Simulation summary

chalcopyrite ZnGeAs2 in I-42d | r2SCAN+rVV10 | atomic volume 22.3 Å^3/atom; vs measured: volume = 22.40 Å³/atom (diffraction)
monoclinic Li2VO3Cl in P2_1/m, monoclinic | r2SCAN+rVV10 | atomic volume 13.1 Å^3/atom